{"compound": "Zn3SSeTe", "space_group": "P3m1", "system": "+1.5% biaxial strain in the (11-20) plane", "method": "Stillinger-Weber (force field)", "E_strained − E_unstrained [meV per atom]": 4.708, "mean in-plane normal stress in the tension-positive convention [GPa]": 2.059}
{"compound": "AgMg", "space_group": "Pm3̄m, No. 221", "method": "LDA", "density [g/cm^3]": 6.498, "mean nearest-neighbour distance [Å]": 2.799, "cell parameter a [Å]": 3.232, "Ag-site bond length averaged over the 8 nearest neighbours [Å]": 2.799, "experimental value": "density = 6.07 g/cm³ (beta', single crystal, 200 K), a = 3.313 Å (295 K)"}
{"compound": "delafossite AgScO₂", "space_group": "R3̄m, No. 166", "method": "PBE", "hole effective mass (harmonic mean over directions) [mₑ]": 0.676}
{"compound": "wurtzite GaP", "space_group": "P6₃mc, No. 186", "system": "+1.6% (101̄0) biaxial strain, out-of-plane dimension fixed", "method": "PBEsol", "average electron effective mass [mₑ]": 0.17, "experimental value": "GaP (F-43m): electron mass = 0.25 m_e (n-type, cyclotron mass, B along [100], pulsed-field cyclotron resonance)"}
{"compound": "Ti₂N₂Se", "space_group": "Cmc2₁, No. 36", "method": "PBEsol", "volume [Å^3/atom]": 18}
{"compound": "BaZrPI", "space_group": "R3m", "system": "-2.4% biaxial strain in the (10-10) plane", "method": "PBEsol", "remark": "doubtful", "electronic DOS in a window of about ±0.2 eV centered on the Fermi energy [states/eV per atom]": 0.334}
{"compound": "TaSiC₂", "space_group": "P3m1, No. 156", "system": "+1% (0001) biaxial strain", "method": "PET-OMat-S (machine-learned potential)", "volume [Å^3/atom]": 13}
{"compound": "ordered In₀.₂₅Ga₀.₇₅S", "space_group": "P3m1, No. 156", "method": "LDA", "average electron effective mass [mₑ]": 0.16}
{"compound": "PtTiSi", "space_group": "F4̄3m, No. 216", "system": "-0.8% (001) biaxial strain", "method": "revPBE", "E_strained − E_unstrained [meV per atom]": 1.401, "mean in-plane normal stress in the tension-positive convention [GPa]": -1.578}
{"compound": "Al₂Nb₃W₃C₄", "space_group": "P3m1, No. 156", "method": "SevenNet-l3i5 (machine-learned potential)", "volume [Å^3/atom]": 13}
{"compound": "ordered Ga₀.₅Al₀.₅P₀.₅As₀.₅", "space_group": "R3m, No. 160", "system": "-1% (112̄0) biaxial strain", "method": "PET-OMAD-S (machine-learned potential)", "E_strained − E_unstrained [meV per atom]": 1.935, "mean in-plane normal stress in the tension-positive convention [GPa]": -1.474}
{"compound": "Ge5Si3", "space_group": "Cm", "system": "+3% uniaxial strain along [100]", "method": "HSE06@PBE", "calculated min. direct gap [eV]": 1.297}